Simulation summary

- Tl2Zn(SO4)2·6H2O (P21/c), (100) surface, ending in O over O and TlH, from the bulk band edges: hybrid DFT (HSE06) ionization potential (IP) 7.65 eV
- K3Na2SnP3 (Cmce), K vacancy, site 16g at 0.17 0.23 0.82, in the growth that favours it most: r²SCAN+rVV10 with HSE06 band edges (remark: further charges may be stable) defect formation enthalpy with the Fermi energy at midgap 0.87 eV
- SnO2 (Pbcn), (110) surface, ending in O over Sn, O and O, from the bulk band edges: hybrid DFT (HSE06) ionization potential (IP) 8.69 eV [measured: SnO2 (rutile, P42/mnm): ionisation energy = 8.5 eV]
- Pd₂In (Pnma, no. 62), (100) surface, terminated by Pd over Pd and In: DFT (r2SCAN) vacuum work function 4.30 eV
- 4H-SiC (P63mc), B on C's site, site 2a at 0 0 0.19: r²SCAN with HSE06 band edges (0/-1) CTL above the VBM 0.86 eV, (0/-1) CTL below the CBM 2.28 eV [measured: SiC (4H, P63mc): defect level above the valence band = 647 meV (for B, acceptor, hexagonal site, photoluminescence), defect level above the valence band = 0.65 eV (for B, acceptor, deep boron level)]
- Rb₂PuCl₅ (Pnma, no. 62), (110) surface, terminated by Cl over Cl: r²SCAN+rVV10 sphere-integrated magnetisation of the outermost plutonium atoms 4.68 μ_B
- Al₄Cr₂O₉ (P3̄c1, no. 165), (011̄1) surface, terminated by a half layer of O over Al, a half layer of O and O, from the bulk band edges: hybrid DFT (HSE06) electron affinity (EA) 1.82 eV
- Zr₃Te (I4̄, no. 82), (110) surface, terminated by Zr over Zr and Zr: DFT (r2SCAN) isotropic surface stress f (tensile positive) 0.1 N/m
- La5Sn3 (I4/mcm), (100) surface, ending in La over Sn: DFT (r2SCAN) vertical relaxation of surface lanthanum (negative towards the centre of the slab) -0.28 Å
- L12 Cu₃Al (Pm3̄m, no. 221), (110) surface, terminated by a half layer of Cu over CuAl: DFT (r2SCAN) isotropic surface stress f (tensile positive) 2.0 N/m
- Th2O(PO4)2 (Cmce), (001) surface, ending in O over P: DFT (r2SCAN) vertical relaxation of surface oxygen (negative towards the centre of the slab) -0.03 Å
- Y₂O₂Te (I4/mmm, no. 139), point defect Cl_O: r²SCAN with HSE06 band edges (+1/0) CTL above the VBM 1.60 eV, (+1/0) CTL below the CBM 0.05 eV